| formula | space group | case | functional | remark | result | lab value |
|---|---|---|---|---|---|---|
| AsO$_{6}$PbSb | P312, trigonal | - | DFT-PBEsol | - | hole eff. mass (directional harmonic avg.) 0.635 m_0; energy of mixing ΔE$_{mix}$ (reference states: PbSb$_{2}$O$_{6}$ and PbAs$_{2}$O$_{6}$, both in space group P$\bar{3}$1m) 12.63 meV per atom; shear modulus (VRH average) 49.16 GPa; Hill-averaged Young's modulus 128.9 GPa; maximum phonon frequency at Γ (simulation cell) 657.9 cm-1; VRH Poisson's ratio 0.310 | - |
| ordered Mg$_{0.5}$Hg$_{0.5}$Se | P$\bar{4}$m2, tetragonal | - | PBEsol+D3(BJ) | - | hole eff. mass (directional harmonic avg.) 0.219 m_0 | - |
| AgCl$_{4}$Cs$_{2}$Li | P4mm, tetragonal | - | PBE+D3(BJ) | - | hole eff. mass (directional harmonic avg.) 1.814 m_0; shear modulus (VRH average) 6.86 GPa; Hill-averaged Young's modulus 18.38 GPa; maximum phonon frequency at Γ (simulation cell) 376.4 cm-1; VRH Poisson's ratio 0.341 | - |
| Zr2SnPtS8 | C2/m | sheet, 2 layers | optB88-vdW | - | hole eff. mass (directional harmonic avg.) 1.803 m_0 | - |
| KSbSe$_{2}$ | P2/c, monoclinic | - | DFT-PBE | - | hole eff. mass (directional harmonic avg.) 1.404 m_0 | - |
| Ag4AlGa3O8 | R-3m | - | WC | - | hole eff. mass (directional harmonic avg.) 0.721 m_0; maximum phonon frequency at Γ (simulation cell) 664.6 cm-1; energy of mixing ΔE$_{mix}$ (reference states: AgGaO$_{2}$ and AgAlO$_{2}$, both in space group R$\bar{3}$m) 4.163 meV per atom | - |
| SbPO4 | P21/m | sheet, 2 layers | DFT (LDA) | - | hole eff. mass (directional harmonic avg.) 1.627 m_0 | - |
| Al$_{3}$As$_{2}$P | Cc, monoclinic | - | DFT-PBEsol | - | hole eff. mass (directional harmonic avg.) 0.273 m_0; energy of mixing ΔE$_{mix}$ (reference states: AlP and AlAs, both in space group F$\bar{4}$3m) 3.105 meV per atom | - |
| HfO$_{8}$Si$_{2}$Sn | Fmm2, orthorhombic | - | DFT-PBEsol | doubtful | hole eff. mass (directional harmonic avg.) 2.390 m_0 | - |
| Bi$_{3}$S$_{2}$SbSe$_{4}$ | Cm, monoclinic | - | optB88-vdW | doubtful: the gap is so narrow that the bands may be inverted | hole eff. mass (directional harmonic avg.) 0.173 m_0 | - |
| CuF$_{8}$Na$_{4}$Pd | P$\bar{1}$, triclinic | - | DFT-PBEsol | doubtful | hole eff. mass (directional harmonic avg.) 2.508 m_0 | - |
| SnMoO5 | Pmc21 | - | DFT-PBEsol | - | hole eff. mass (directional harmonic avg.) 3.934 m_0; shear modulus (VRH average) 11.70 GPa; Hill-averaged Young's modulus 29.26 GPa; maximum phonon frequency at Γ (simulation cell) 1003 cm-1; VRH Poisson's ratio 0.250; polycrystalline longitudinal sound velocity 2.853 km/s | - |
| Ge3SnSi2N8 | Pm | - | PBEsol+D3 | doubtful | hole eff. mass (directional harmonic avg.) 1.756 m_0 | - |
| Ca$_{2}$ClSb | P3m1, trigonal | - | DFT-PBEsol | doubtful | hole eff. mass (directional harmonic avg.) 0.781 m_0 | - |
| ordered YSc$_{1.5}$In$_{0.5}$N$_{3}$ | Pm, monoclinic | - | DFT-PBE | - | hole eff. mass (directional harmonic avg.) 0.397 m_0; energy of mixing ΔE$_{mix}$ (reference states: YSc$_{2}$N$_{3}$ and YIn$_{2}$N$_{3}$, both in space group Cmcm) 13.96 meV per atom | - |
| MgGeN$_{2}$ (magnesium germanium nitride) | P3m1, trigonal | - | GLLB-SC | doubtful | hole eff. mass (directional harmonic avg.) 0.752 m_0 | - |
| ordered Sn$_{0.25}$Ge$_{0.25}$Si$_{0.5}$O$_{2}$ | Pm, monoclinic | - | PBE+D3(BJ) | - | hole eff. mass (directional harmonic avg.) 1.437 m_0 | - |
| ordered W$_{0.25}$Mo$_{0.75}$S$_{2}$ | Cm, monoclinic | - | r²SCAN+rVV10 | - | hole eff. mass (directional harmonic avg.) 0.698 m_0 | - |
| ZrNCl | R-3m | sheet, 1 layer | vdW-DF-cx | - | hole eff. mass (directional harmonic avg.) 2.629 m_0 | - |
| ordered Hf$_{2.5}$Zr$_{0.5}$SiO$_{8}$ | I$\bar{4}$m2, tetragonal | - | DFT-PBEsol | doubtful | hole eff. mass (directional harmonic avg.) 2.715 m_0 | - |
| NbSe$_{4}$Tl$_{3}$ | I$\bar{4}$3m, cubic | - | DFT-r2SCAN | - | hole eff. mass (directional harmonic avg.) 0.740 m_0 | - |
| ClFRb$_{2}$ | P4/mbm, tetragonal | - | DFT-PBEsol | doubtful | hole eff. mass (directional harmonic avg.) 1.433 m_0 | - |
| wurtzite aluminium nitride | P6$_{3}$mc, hexagonal | - | DFT (LDA) | - | hole eff. mass (directional harmonic avg.) 0.674 m_0 | - |
| monoclinic indium(II) selenide | - | two-dimensional structure, 1L | r²SCAN+D3(BJ) | - | hole eff. mass (directional harmonic avg.) 0.630 m_0 | - |
| ordered AlTa$_{0.5}$Nb$_{0.5}$O$_{4}$ | P2, monoclinic | - | DFT-PBE | doubtful | hole eff. mass (directional harmonic avg.) 1.872 m_0 | - |
| rocksalt lithium bromide | Fm$\bar{3}$m, cubic | - | DFT-r2SCAN | - | hole eff. mass (directional harmonic avg.) 0.926 m_0; shear modulus (VRH average) 19.01 GPa; Hill-averaged Young's modulus 46.62 GPa; c$_{11}$ 50.35 GPa; c$_{12}$ 17.38 GPa; c$_{44}$ 20.92 GPa | shear modulus = 15.02 GPa (NaCl structure, polycrystal, 298 K, Voigt-Reuss-Hill average of single-crystal constants, from single-crystal elastic constants), Young's modulus = 37.67 GPa (NaCl structure, polycrystal, 298 K, Voigt-Reuss-Hill average of single-crystal constants, from single-crystal elastic constants), C11 = 39.4 GPa (300 K), C12 = 18.8 GPa (single crystal, 298 K), C44 = 19.1 GPa (rock salt, single crystal) |
| rhombohedral GeBiSbTe4 | R3m | - | DFT (LDA) | - | hole eff. mass (directional harmonic avg.) 0.066 m_0 | - |
| Ga2Al2Se5S | Cm | - | DFT-PBEsol | - | hole eff. mass (directional harmonic avg.) 0.948 m_0; energy of mixing ΔE$_{mix}$ (reference states: GaAlS$_{3}$ and GaAlSe$_{3}$, both in space group Cm) 4.164 meV per atom | - |
| ordered BiSbSe$_{0.5}$Te$_{2.5}$ | Pm, monoclinic | - | rev-vdW-DF2 | doubtful: the gap is so narrow that the bands may be inverted | hole eff. mass (directional harmonic avg.) 0.096 m_0 | - |
| Cd$_{2}$MgO$_{6}$Zn$_{3}$ | C2, monoclinic | - | DFT-PBE | - | hole eff. mass (directional harmonic avg.) 0.412 m_0; energy of mixing ΔE$_{mix}$ (reference states: MgZnO$_{2}$ and CdZnO$_{2}$, both in space group P$\bar{4}$m2) 5.428 meV per atom | - |
| B$_{3}$GaP$_{4}$ | P$\bar{4}$3m, cubic | - | DFT-r2SCAN | - | hole eff. mass (directional harmonic avg.) 0.243 m_0; energy of mixing ΔE$_{mix}$ (reference states: GaP and BP, both in space group F$\bar{4}$3m) 235.0 meV per atom | - |
| PtS$_{4}$Sn | C2/m, monoclinic | - | DFT (LDA) | doubtful: the gap is so narrow that the bands may be inverted | hole eff. mass (directional harmonic avg.) 0.438 m_0 | - |